Simulation summary

Crystal; Space group; Case; Theory; Remark; Result; experiment
copper aluminum ditelluride (CuAlTe2); R-3m, No. 166; -; PBEsol; -; E_f -0.15 eV atom⁻¹; -
weberite-type TaLa3O7; -; -3% [010] uniaxial strain; r2SCAN0+SOC; -; computed band gap 5.92 eV; unstrained TaLa3O7 (orthorhombic weberite, Cmcm): band gap = 4.6 eV
Bi2CaS4; R-3m, No. 166; -; LDA; -; min. optical phonon freq. at Γ (imag. as negative) 35.93 1/cm; -
HfGe; Fm-3m, No. 225; -; HSE06; -; "DOS near E_F (about ±0.2 eV) 0.192 states/eV per atom; mean Fermi velocity ⟨v_F⟩ 6.533 10⁵ m/s"; -
AgCuAl4; P4/mcc; -; PBEsol; -; "density ρ 4.868 g/cc; average nearest-neighbor distance 2.546 Å; unit-cell edge length a 6.121 Å; unit-cell edge length c 5.086 Å; ⟨d_NN⟩ (Ag site, 10-fold coordination) 2.702 Å"; -
lutetium pyrosilicate (Lu2Si2O7); Fd-3m, No. 227; -; r²SCAN; -; electron effective mass 1.22 m0; -
HgZnTe2; P-4m2; -; GW (G0W0@r2SCAN); -; computed band gap 0.80 eV; -
A-type lanthanum oxide; -; +1.2% [0001]/[11-20] shear strain; HSE06; -; computed band gap 5.26 eV; unstrained La2O3 (P-3m1): band gap = 5.5 eV (optical edge)
BiLu2PO6; R3m, No. 160; -; MACE-MPA-0+D3(BJ) (machine-learned potential); -; "Hill shear modulus 19.56 GPa; polycrystalline Young's modulus (Hill) 54.31 GPa; VRH Poisson's ratio 0.388; longitudinal acoustic velocity (polycrystalline average) 3.934 km s⁻¹; transverse elastic wave velocity in the polycrystal 1.681 km s⁻¹; Debye temperature from elastic wave velocities 222.4 K"; -
Cs3AuF6; P-1; at 4 GPa; PBEsol; -; average volume per atom 19.8 Å³ per atom; -
KAsS2; P-3m1, No. 164; -; HSE06; -; min. optical phonon freq. at Γ (imag. as negative) -105.5 1/cm; -
Ni3Sn-type SnMn3; -; -; MACE-MPA-0 (machine-learned potential); -; min. optical phonon freq. at Γ (imag. as negative) 73.99 1/cm; -
As2Sb2S3Se3; R3m, No. 160; -; LDA; -; electron effective mass 0.23 m0; -
PbSnGe4S2Te4; Cm, No. 8; -; HSE06; -; computed band gap 0.66 eV; -
tetragonal silicon disulfide; I-42d, No. 122; -; PBEsol; -; "average lattice thermal conductivity at 300 K 10.43 W/(m·K); phonon thermal conductivity perpendicular to the c-axis at 300 K 9.423 W/(m·K); mean phonon thermal conductivity κ_ph at 300 K, excluding phonon-isotope scattering 10.59 W/(m·K)"; -
W2NbTa; Fm-3m, No. 225; -; PBEsol; -; E_f -0.07 eV atom⁻¹; -
HfHgAg2STe3; Cm, No. 8; -; r²SCAN; -; min. optical phonon freq. at Γ (imag. as negative) 18.97 1/cm; -
strontium orthostannate (Sr2SnO4); P21/m, No. 11; -; r²SCAN; without LO-TO splitting; ω_max(Γ) 713 1/cm; -
BaPdNiSi; R3m; on the lattice of BaPdNiGa; r²SCAN; -; computed band gap 0.00 eV; -
NiIrBa2O6; Fm-3m, No. 225; -; TM; -; magnetic moment 0.50 μ_B/atom; -
CaSnSSe; Pmm2; -; PBEsol; -; "Hill shear modulus 28.00 GPa; polycrystalline Young's modulus (Hill) 70.70 GPa; VRH Poisson's ratio 0.262; longitudinal acoustic velocity (polycrystalline average) 4.369 km s⁻¹; transverse elastic wave velocity in the polycrystal 2.480 km s⁻¹; Debye temperature from elastic wave velocities 282.2 K"; -
Sc2NbVO7; Cm; -; HSE06; doubtful: the cell and its end members may not have kept one structure; enthalpy of mixing ΔH_mix from the C2/m end members Sc2V2O7 and Sc2Nb2O7 -116.8 meV/atom; -
LiSr2O2Br; R-3m, No. 166; -; r²SCAN; without LO-TO splitting; ω_max(Γ) 809 1/cm; -
α-PbO2-type tin dioxide; Pbcn, No. 60; +5.4% [010]/[100] shear strain; rigid-ion Morse (force field); -; "E_strain 14.65 meV/atom; shearing stress 7.290 GPa"; -